With DFT (r2SCAN), we obtain for CdCsLiSe$_{2}$ (space group I-4m2, no. 119) a harmonic average of the effective mass of holes over crystal directions of 0.708 m0.
Calculations on SnGe2Si5 (space group P-42m) (+1% uniaxial strain along [001]) with GFN1-xTB (tight binding) yield an atomic volume of 24 Å^3/atom.
With DFT-PBEsol, we obtain for C$_{4}$HfNbSi$_{2}$ (space group P3m1, no. 156) an electronic DOS in a window of about ±0.2 eV centered on the Fermi energy of 0.380 states/eV per atom, a G$_{VRH}$ of 56.52 GPa, an aggregate Young's modulus Y (VRH) of 154.2 GPa, a c$_{11}$ of 312.2 GPa, a c$_{12}$ of 111.9 GPa and a c$_{13}$ of 121.9 GPa.
With MACE-MPA-0 (machine-learned potential), we obtain for CsK3S2 (space group P-4m2) a compression modulus of 17 GPa.
With DFT (r2SCAN), we obtain for Si3C2 (space group Cm) an a-axis length of 17.97 Å, a b-axis lattice constant of 2.940 Å, a unit-cell parameter c of 4.668 Å, a calculated density of 3.018 g/cm^3, an average nearest-neighbour interatomic distance of 1.854 Å and a ∠(a, c) of the conventional cell of 104.9 °.
With DFT (LDA), we obtain for FeSn (space group Cmmm, no. 65) a magnetic moment of 1.1 Bohr magnetons per atom.
With r2SCAN+D3(BJ), we obtain for F$_{6}$NO$_{2}$P (space group C2/m, no. 12) (remark: doubtful: two programs disagree under rVV10) an atomic volume of 12 Å^3/atom.
With PET-OMat-S (machine-learned potential), we obtain for Sc2Ni2Te (space group P-6m2) a G$_{VRH}$ of 21.09 GPa, an aggregate Young's modulus Y (VRH) of 58.42 GPa, a c$_{11}$ of 108.3 GPa, a c$_{12}$ of 85.37 GPa, a c$_{13}$ of 63.88 GPa and a c$_{33}$ of 120.2 GPa.
Calculations on cubic O$_{2}$Ti (space group Fm-3m, no. 225) with rSCAN yield a calculated minimum direct band gap of 2.211 eV. In the lab, O2Ti (anatase, I41/amd) shows a smallest direct gap of 3.98 eV (experiment quoted from earlier work).
With DFT (LDA), we obtain for AgF$_{6}$Na (space group R-3, no. 148) (remark: without LO-TO splitting) a highest-frequency Γ mode without LO–TO splitting of 632 cm⁻¹.
With HSE12s, we obtain for Al$_{2}$GaN$_{2}$P (space group Cm, no. 8) an atomic volume of 14 Å^3/atom.
Calculations on CsIO$_{6}$Ti (space group P312, no. 149) (biaxial ε$_{∥}$ = -1%, (0001) plane) with DFT (r2SCAN) yield an a-axis length of 5.133 Å, a unit-cell parameter c of 6.819 Å, a calculated density of 4.307 g/cm^3, an average nearest-neighbour interatomic distance of 2.023 Å, a minimum first-shell coordination distance d$_{min}$ of Ti of 1.964 Å and a longest Ti–neighbour distance in the first coordination sphere of 1.964 Å.
Calculations on C$_{2}$SiZr (space group P6$_{3}$mc, no. 186) with DFT (LDA) yield a calculated E$_{g}$ of 0.6 eV.
With DFT-PBEsol, we obtain for o-MAX AlC$_{2}$Mo$_{2}$Ti a c$_{33}$ of 391.4 GPa, a c$_{44}$ of 163.4 GPa, a ν$_{VRH}$ of 0.248, a v$_{L}$ (polycrystal) of 7.905 km/s, a polycrystalline transverse sound velocity of 4.574 km/s and a θ$_{D}$ from elastic constants of 662.5 K.
With hybrid DFT (HSE06), we obtain for AgZr4InC2 (space group P-6m2) a ΔE$_{f}$ of -0.7 eV/atom.
With DFT-PBEsol, we obtain for Al$_{3}$Co$_{5}$ (space group Im-3m, no. 229) (remark: without LO-TO splitting) a highest-frequency Γ mode without LO–TO splitting of 409 cm⁻¹.
With DFT-PBEsol, we obtain for Ag$_{2}$CuMg (space group I4/mmm, no. 139) (biaxial ε$_{∥}$ = +1.2%, (110) plane) an atomic volume of 16 Å^3/atom.
Calculations on AsO$_{2}$SY (space group P3m1, no. 156) with DFT (r2SCAN) yield an electron effective mass of 0.62 m0.
With DFT (r2SCAN), we obtain for Ge$_{2}$MoTi$_{3}$ (space group P4/mmm, no. 123) a ΔE$_{f}$ of -0.4 eV/atom.
With optB88-vdW, we obtain for AlAsGaSb (space group R3m, no. 160) (-3% biaxial strain in (0001), no Poisson relaxation) a calculated E$_{g}$ of 0.0 eV.
Calculations on Al$_{3}$BiP$_{2}$ (space group P-4m2, no. 115) with DFT (r2SCAN) yield a ΔE$_{f}$ of -0.4 eV/atom.
With optB88-vdW, we obtain for CGaTa$_{3}$ (space group Cmcm, no. 63) an electronic DOS in a window of about ±0.2 eV centered on the Fermi energy of 0.386 states/eV per atom.
With PBEsol+SOC, we obtain for Ag$_{4}$NiRh (space group Pmmm, no. 47) a magnetic moment of 0.1 Bohr magnetons per atom.
With DFT (r2SCAN), we obtain for GeMg$_{2}$SiSr$_{2}$ (space group P4mm, no. 99) (uniaxially strained by -2.25% along [110], zero transverse strain) a lowest Γ-point phonon frequency excluding acoustic modes (imaginary reported as negative) of 96.34 cm⁻¹.